Calculated properties

In₄TeSeS₂ (#156) / PBE+D3(BJ) / shear modulus (Hill average): 14.92 GPa / Young's modulus (Hill average): 37.91 GPa / elastic constant C11: 61.99 GPa / elastic constant C12: 24.71 GPa / elastic constant C13: 13.32 GPa / elastic constant C33: 35.31 GPa
In3Pb (Cmmm) / PET-OMAD-S (machine-learned potential) (remark: doubtful) / shear modulus (Hill average): 7.51 GPa / Young's modulus (Hill average): 21.26 GPa / Poisson's ratio (Hill average): 0.416 / longitudinal speed of sound in a polycrystal: 2.469 km/s / transverse speed of sound in a polycrystal: 0.937 km/s / elastic Debye temperature: 105.8 K
TaVCN (Cm) / PET-MAD-S 1.6 (machine-learned potential) / shear modulus (Hill average): 189.3 GPa / Young's modulus (Hill average): 460.8 GPa / Poisson's ratio (Hill average): 0.217 / longitudinal speed of sound in a polycrystal: 7.027 km/s / transverse speed of sound in a polycrystal: 4.225 km/s / elastic Debye temperature: 643.7 K
KCuMnS2 (I-4m2) / PET-OMat-S (machine-learned potential) / shear modulus (Hill average): 14.67 GPa / Young's modulus (Hill average): 37.97 GPa / elastic constant C11: 78.91 GPa / elastic constant C12: 12.50 GPa / elastic constant C13: 14.19 GPa / elastic constant C33: 45.24 GPa
ZnCdSeTe (#156) / LDA / shear modulus (Hill average): 20.42 GPa / Young's modulus (Hill average): 54.57 GPa / elastic constant C11: 84.26 GPa / elastic constant C12: 43.58 GPa / elastic constant C13: 35.51 GPa
Sc₅GaN₆ (#12) / SevenNet-0+D3(BJ) (machine-learned potential) / shear modulus (Hill average): 116.8 GPa / Young's modulus (Hill average): 297.8 GPa
Pt₃Ni₃Sn₂ (#115) / PET-OMat-S (machine-learned potential) / shear modulus (Hill average): 59.00 GPa / Young's modulus (Hill average): 159.4 GPa / elastic constant C11: 237.0 GPa / elastic constant C12: 154.1 GPa / elastic constant C13: 142.8 GPa / elastic constant C33: 252.6 GPa
delta-GaSe (P63mc) / PBE+D3(BJ) / shear modulus (Hill average): 19.08 GPa / Young's modulus (Hill average): 47.47 GPa / elastic constant C11: 92.70 GPa / elastic constant C12: 24.28 GPa / elastic constant C13: 10.32 GPa
VMo₃N₂ (#12) / PET-OMat-S (machine-learned potential) / shear modulus (Hill average): 122.1 GPa / Young's modulus (Hill average): 318.8 GPa / Poisson's ratio (Hill average): 0.305 / longitudinal speed of sound in a polycrystal: 7.139 km/s / transverse speed of sound in a polycrystal: 3.780 km/s / elastic Debye temperature: 551.3 K
BaAl₂TiO₆ (#123) / MACE-MPA-0 (machine-learned potential) / shear modulus (Hill average): 81.10 GPa / Young's modulus (Hill average): 210.1 GPa / elastic constant C11: 279.5 GPa / elastic constant C12: 154.1 GPa / elastic constant C13: 96.04 GPa / elastic constant C33: 292.2 GPa
ordered CdS₀.₅Se₀.₅ (#123) / LDA / shear modulus (Hill average): 36.89 GPa / Young's modulus (Hill average): 96.74 GPa / elastic constant C11: 130.8 GPa / elastic constant C12: 71.75 GPa / elastic constant C13: 54.31 GPa / elastic constant C33: 147.0 GPa
Ga5InN6 (P4/mmm) / PBEsol / shear modulus (Hill average): 132.8 GPa / Young's modulus (Hill average): 329.4 GPa / elastic constant C11: 422.4 GPa / elastic constant C12: 58.25 GPa / elastic constant C13: 152.9 GPa / elastic constant C33: 323.9 GPa
ordered Mg₀.₅Zn₀.₅O (#166) / PBE / shear modulus (Hill average): 76.50 GPa / Young's modulus (Hill average): 197.7 GPa / energy relative to the Cmmm (form 1) structure: 18.58 meV/atom
Ta₂WN₃ (#189) / PET-OMAD-S (machine-learned potential) / shear modulus (Hill average): 172.5 GPa / Young's modulus (Hill average): 438.0 GPa / elastic constant C11: 509.2 GPa / elastic constant C12: 237.0 GPa / elastic constant C13: 175.4 GPa / elastic constant C33: 668.7 GPa
B₂NP (#187) / LDA / shear modulus (Hill average): 50.16 GPa / Young's modulus (Hill average): 128.0 GPa / elastic constant C11: 480.3 GPa / elastic constant C12: 222.9 GPa / elastic constant C13: 1.22 GPa / elastic constant C33: 32.12 GPa
ordered Ta₁.₅Nb₁.₅Pb (#25) / MACE-MPA-0 (machine-learned potential) / shear modulus (Hill average): 59.27 GPa / Young's modulus (Hill average): 157.9 GPa
In₂GaP₃ (#156), keeping the In₂GaAs₃ lattice / PET-OMat-S (machine-learned potential) / shear modulus (Hill average): 30.90 GPa / Young's modulus (Hill average): 70.54 GPa / elastic constant C11: 76.14 GPa / elastic constant C12: 13.75 GPa / elastic constant C13: 7.12 GPa / elastic constant C33: 86.78 GPa
ZnSiN2 (P3m1) / revPBE+D3(BJ) / shear modulus (Hill average): 86.74 GPa / Young's modulus (Hill average): 223.9 GPa / elastic constant C11: 308.8 GPa / elastic constant C12: 120.5 GPa / elastic constant C13: 85.81 GPa
Li₂TiMoO₆ (#146) / PET-OMAD-S (machine-learned potential) / shear modulus (Hill average): 55.22 GPa / Young's modulus (Hill average): 141.6 GPa / elastic constant C11: 198.9 GPa / elastic constant C12: 52.81 GPa / elastic constant C13: 64.02 GPa / elastic constant C33: 215.8 GPa
In₃PAs₂ (#36) / GFN1-xTB (tight binding) / shear modulus (Hill average): 17.90 GPa / Young's modulus (Hill average): 48.69 GPa / Poisson's ratio (Hill average): 0.360 / Vickers hardness (empirical estimate): 2.703 GPa / longitudinal speed of sound in a polycrystal: 3.931 km/s / transverse speed of sound in a polycrystal: 1.840 km/s
FeSi-type ruthenium monosilicide (#198) / PBEsol / shear modulus (Hill average): 111.4 GPa / Young's modulus (Hill average): 287.9 GPa / elastic constant C11: 332.1 GPa / elastic constant C12: 180.8 GPa / elastic constant C44: 144.2 GPa
Co2PtNi (R3m) / MACE-MPA-0 (machine-learned potential) / shear modulus (Hill average): 97.83 GPa / Young's modulus (Hill average): 253.9 GPa / elastic constant C11: 377.4 GPa / elastic constant C12: 153.6 GPa / elastic constant C13: 119.5 GPa / elastic constant C33: 346.3 GPa
Ir11Ni (P-6m2) / PET-OMat-S (machine-learned potential) / shear modulus (Hill average): 120.6 GPa / Young's modulus (Hill average): 321.7 GPa / elastic constant C11: 545.5 GPa / elastic constant C12: 214.3 GPa / elastic constant C13: 211.4 GPa / elastic constant C33: 538.2 GPa
La₄N₂Te₃ (#58) / MACE-MPA-0+D3(BJ) (machine-learned potential) / shear modulus (Hill average): 21.90 GPa / Young's modulus (Hill average): 57.14 GPa
wurtzite Si₀.₅Ge₀.₅ / Tersoff (force field) / shear modulus (Hill average): 56.95 GPa / Young's modulus (Hill average): 140.1 GPa / elastic constant C11: 166.6 GPa / elastic constant C12: 52.45 GPa / elastic constant C13: 39.88 GPa / elastic constant C33: 179.2 GPa
CaPbSe₂ (#166) / MACE-MPA-0 (machine-learned potential) / shear modulus (Hill average): 25.99 GPa / Young's modulus (Hill average): 65.22 GPa / elastic constant C11: 76.81 GPa / elastic constant C12: 23.50 GPa / elastic constant C13: 31.72 GPa / elastic constant C33: 71.14 GPa
SrZnO₂ (strontium zinc oxide) (#123) / PBEsol / shear modulus (Hill average): 63.86 GPa / Young's modulus (Hill average): 161.8 GPa / elastic constant C11: 191.8 GPa / elastic constant C12: 85.51 GPa / elastic constant C13: 63.46 GPa / elastic constant C33: 233.0 GPa
diamond (carbon) / rev-vdW-DF2 / shear modulus (Hill average): 516.9 GPa / Young's modulus (Hill average): 1110 GPa / energy relative to the P63/mmc structure: 40.30 meV/atom / Poisson's ratio (Hill average): 0.074 / Vickers hardness (empirical estimate): 78.04 GPa [measured: shear modulus 534 GPa (diamond, natural diamond), Young's modulus 1000 GPa (diamond), Poisson's ratio 0.07 (diamond, 298 K), Knoop hardness 8000 kgf/mm² (diamond, natural)]
zinc-blende GaP (F-43m) / r2SCAN+D4 / shear modulus (Hill average): 58.75 GPa / Young's modulus (Hill average): 145.6 GPa / elastic constant C11: 144.6 GPa / elastic constant C12: 67.01 GPa / elastic constant C44: 77.62 GPa [measured: shear modulus 55.3 GPa (isotropic average of measured elastic constants), Young's modulus 140 GPa, C11 141.2 GPa (single crystal, 300 K), C12 62.6 GPa (single crystal, Brillouin scattering), C44 70.3 GPa (zincblende, 300 K)]
zinc-blende indium nitride / PBE+D3(BJ) / shear modulus (Hill average): 50.49 GPa / Young's modulus (Hill average): 133.7 GPa / energy relative to the wurtzite structure: 9.73 meV/atom / Poisson's ratio (Hill average): 0.324 / Vickers hardness (empirical estimate): 7.624 GPa / longitudinal speed of sound in a polycrystal: 5.386 km/s [measured: InN (P63mc): nanoindentation hardness 8.8 GPa (295 K, nanoindentation on the basal faces)]
PdPtSbPb (P3m1) / PET-MAD-S 1.6 (machine-learned potential) / shear modulus (Hill average): 28.43 GPa / Young's modulus (Hill average): 77.81 GPa / elastic constant C11: 126.5 GPa / elastic constant C12: 87.78 GPa / elastic constant C13: 72.90 GPa / elastic constant C33: 169.9 GPa
HfPtSe₄ (#10) / rVV10 / shear modulus (Hill average): 19.22 GPa / Young's modulus (Hill average): 49.33 GPa / Poisson's ratio (Hill average): 0.283